At the PBE0@PBE level, the (11-20) surface of LaYO3 in P3m1 (3.8 Å film) shows an ionisation energy of 5.94 eV.
According to r2SCAN+rVV10, a two-dimensional crystal of ordered BiSbSe1.5Te1.5 in Pm, monoclinic (1 layer) (remark: doubtful) has an ionisation energy of 5.35 eV.
At the r2SCAN+rVV10 level, a two-dimensional crystal of AgP2BiSe6 in R-3, rhombohedral (3 layers) (remark: doubtful) shows an ionisation energy of 5.82 eV.
Experimentally, the (110) surface of GaSb (F-43m) has an ionisation energy of 4.76 eV (single crystal, (110) face, photoelectric threshold). According to HSE06@PBE, a zinc-blende GaSb(110) slab in F-43m, cubic (13.0 Å film) has an ionisation energy of 4.73 eV.
According to vdW-DF-C09, a CdSn2O3(100) slab in C2/m, monoclinic (13.7 Å film) has an ionisation energy of 4.17 eV.
At the DFT (PBEsol) level, a Sn3SSe2(10-10) slab in P-3m1, trigonal (10.8 Å film) shows an ionisation energy of 4.54 eV.
At the DFT (PBEsol) level, a two-dimensional crystal of ordered Hf0.5Zr0.5S2 shows an ionisation energy of 6.45 eV.
Experiment gives WS2 (R3m) an ionisation energy of 5.74 eV (film, 1 layer). At the PBE0@PBE level, a two-dimensional crystal of 3R-WS2 in R3m, rhombohedral (2 layers) (remark: doubtful) shows an ionisation energy of 5.79 eV.
At the rev-vdW-DF2 level, a two-dimensional crystal of ZrSSe in P3m1, trigonal (3 layers) (remark: doubtful) shows an ionisation energy of 5.86 eV.
According to DFT (PBEsol), a CdHg2Te3(11-20) slab in P3m1, trigonal (6.9 Å film) has an ionisation energy of 5.00 eV.
At the DFT (PBE) level, an A-type Sc2O3(0001) slab (11.1 Å film) shows an ionisation energy of 6.96 eV.
At the DFT (PBE) level, an ordered MgS0.5Se0.5(11-20) slab in R3m, rhombohedral (10.1 Å film) shows an ionisation energy of 6.38 eV.
In the lab, GaS (P63/mmc) shows an ionisation energy of 6.5 eV. At the r2SCAN meta-GGA level, a sheet of GaS in R-3m (1 layer) shows an ionisation energy of 6.53 eV.
According to DFT (PBEsol), a rock-salt CaTe(001) slab in Fm-3m, cubic (9.4 Å film) has an ionisation energy of 4.65 eV.
At the DFT (PBEsol) level, a LaSi2TaO8(100) slab in I-4m2, tetragonal (6.9 Å film) shows an ionisation energy of 7.25 eV.
At the PBE+D3(BJ) level, a two-dimensional crystal of ordered Sb2S1.5Se1.5 in Pmn2_1, orthorhombic (1 layer) (remark: doubtful) shows an ionisation energy of 5.40 eV.
According to DFT (PBEsol), an In2AlSb3(100) slab in I-4m2, tetragonal (4.5 Å film) has an ionisation energy of 4.88 eV.
According to DFT (PBE), the (110) surface of Sc2GaAlN4 in P4/mmm (10.8 Å film) has an ionisation energy of 3.73 eV.
In the lab, the (110) surface of AlSb (F-43m) shows an ionisation energy of 5.22 eV ((110) face). According to DFT (PBE), a zinc-blende AlSb(110) slab (8.8 Å film) has an ionisation energy of 4.86 eV.
According to DFT (PBEsol), the (11-20) surface of TlBiTe2 in R-3m (4.5 Å film) has an ionisation energy of 4.71 eV.
According to r2SCAN meta-GGA, an ordered ZnSe0.5Te0.5(11-20) slab in P3m1, trigonal (6.3 Å film) has an ionisation energy of 5.89 eV.
In the lab, GaTe (C2/m) shows an ionisation energy of 4.95 eV. At the PBE+D3(BJ) level, a two-dimensional crystal of β-GaTe (1 layer) shows an ionisation energy of 5.34 eV.
At the DFT-LDA level, an YOCl(101) slab in P4/nmm, tetragonal (6.6 Å film) shows an ionisation energy of 6.70 eV.
According to PBE+D3(BJ), a GaAlO3(11-20) slab in R3c, rhombohedral (9.8 Å film) has an ionisation energy of 7.06 eV.